First-principles data

rVV10 predicts that SnTiPt2Se8 (space group P2/m, monoclinic) has a volume of 24 Å³ per atom.

r2SCAN+D3(BJ) gives C34H54S2 (space group P-1, triclinic) (remark: doubtful: the cell isn't fully relaxed) a volume of 8 Å³ per atom. As measured, C34H54S2 (P-1) has a volume of 8.61 Å³/atom (200 K, diffraction).

DFT (PBEsol) predicts that hexagonal gadolinium oxide (space group P-3m1, trigonal) (-1.6% (11-20) biaxial strain) has a volume of 14 Å³ per atom. As measured, unstrained Gd2O3 (Ia-3) has a volume of 15.80 Å³/atom (293 K, diffraction).

PET-MAD-S 1.6 (machine-learned potential) gives Sr5PbSe6 (space group P-31m, trigonal) a volume of 31 Å³ per atom.

r2SCAN+D3(BJ) gives PtV2S6 (space group C2/m, monoclinic) (at p = 1.5 GPa) a volume of 17 Å³ per atom.

DFT (r2SCAN) predicts that NpP2 (space group P4/nmm, tetragonal) has a volume of 19 Å³ per atom.

DFT (PBEsol) predicts that HfZrSi4C6 (space group Cm) (+2% biaxial strain in the (001) plane) has a volume of 12 Å³ per atom.

DFT (PBEsol) predicts that LiLa2RuO6 (space group P2_1/c, monoclinic) (-1% [100] uniaxial strain) has a volume of 12 Å³ per atom. Measurements on unstrained LiLa2RuO6 (P21/c) find a volume of 12.20 Å³/atom (diffraction).

MEAM (force field) predicts that D024 TiPt3 (space group P63/mmc) (+1% biaxial strain in the (10-10) plane) has a volume of 15 Å³ per atom. Experimentally, unstrained TiPt3 (P-3m1) has a volume of 14.61 Å³/atom (diffraction).

DFT (PBEsol) predicts that MgPd4Zn2Ga (space group Cmmm, orthorhombic) (at p = 8 GPa) has a volume of 14 Å³ per atom.

SevenNet-0 (machine-learned potential) predicts that MgRhF6 (space group R-3, rhombohedral) has a volume of 13 Å³ per atom.

PET-OMat-S (machine-learned potential) predicts that Ag2CdSiSe2Te2 (space group Pc, monoclinic) has a volume of 29 Å³ per atom.

hybrid DFT (HSE06) gives calcium hydride (space group Fm-3m, cubic) (-1% (001) biaxial strain) a volume of 13 Å³ per atom. In experiments on unstrained CaH2 (Pnma), the volume is 12.25 Å³/atom (150 K, diffraction).

MACE-MPA-0 (machine-learned potential) predicts that Au2GaSn2 (space group Cmc21) has a volume of 25 Å³ per atom.

hybrid DFT (HSE06) gives NaMgAsO4 (space group I-4, tetragonal) a volume of 15 Å³ per atom.

DFT (r2SCAN) predicts that InGa2 (space group I4/mmm, tetragonal) (+3% [100] uniaxial strain) has a volume of 21 Å³ per atom.